Simulation summary

When rhombohedral LaAuPd₂ (R3m) is calculated with OFR2, the density of states within about 0.2 eV of the Fermi level is 0.529 states/eV per atom and the mean Fermi velocity is 4.494 10⁵ m/s.

When tetragonal ZrMo₂B₂ (I4/mmm) is calculated with GGA-PBEsol, the formation energy is -0.45 eV per atom.

When monoclinic CsKAg₂ZrS₄ (P2) (+1.2% biaxial strain in the (010) plane) is calculated with GGA-PBEsol, the lowest optical phonon at the zone centre (negative if imaginary) is 21.68 cm⁻¹, the mean electronic relative permittivity is 4.842 and the long-wavelength refractive index (mean over directions) is 2.200.

When monoclinic AgZnScSe₃ (Cm) (on the lattice of AgZnGaSe3) is calculated with r²SCAN+D3(BJ), the theoretical band gap is 1.71 eV.

When hexagonal close-packed nickel is calculated with r²SCAN, the volume is 10.6 Å³ per atom. Measurements on Ni (Fm-3m) find a volume of 10.94 Å³/atom (diffraction).

When tetragonal SrRuGe₃ (I4mm) is calculated with PET-OMat-S (machine-learned potential), the bulk modulus is 73 GPa.

When rhombohedral Sn₇Si (R3m) is calculated with GGA-PBEsol, the volume is 32.9 Å³ per atom.

When ZrTiAu (I4mm) is calculated with GGA-PBEsol, the lowest optical phonon at the zone centre (negative if imaginary) is 111.2 cm⁻¹.

We ran LDA on orthorhombic Cu₃VS₂Te₂ (Cmm2) and found that its theoretical smallest direct gap is 0.950 eV.

We ran r²SCAN on hexagonal CsGdO₂ (P6₃/mmc) and found that its net magnetic moment is 1.75 μB per atom.

When tetragonal Sr₃BeN₂O (P4/mmm) is calculated with BLYP, the volume is 18.1 Å³ per atom.

When orthorhombic KH₂I (Pmmn) is calculated with r²SCAN, the mean electron effective mass is 0.49 electron masses.

We ran GGA-PBEsol on monoclinic Hg₃ZnSe₃Te (Pm) and found that its lowest optical phonon at the zone centre (negative if imaginary) is 19.54 cm⁻¹.

We ran GGA-PBEsol on BaRuNiO6 (P312) and found that its formation energy is -1.37 eV per atom.

We ran HSE on orthorhombic Cu₂ZnI₂Cl₂ (Cmm2) and found that its hole mass (harmonic mean over directions) is 0.895 m_e and its energy of mixing from Cu2ZnI4 and Cu2ZnCl4 in the P-42m structure is 11.61 meV/atom.

We ran PET-MAD-S 1.6+D3(BJ) (machine-learned potential) on trigonal HfTi₃Ge₂C₆ (P3m1) and found that its formation energy is -0.06 eV per atom.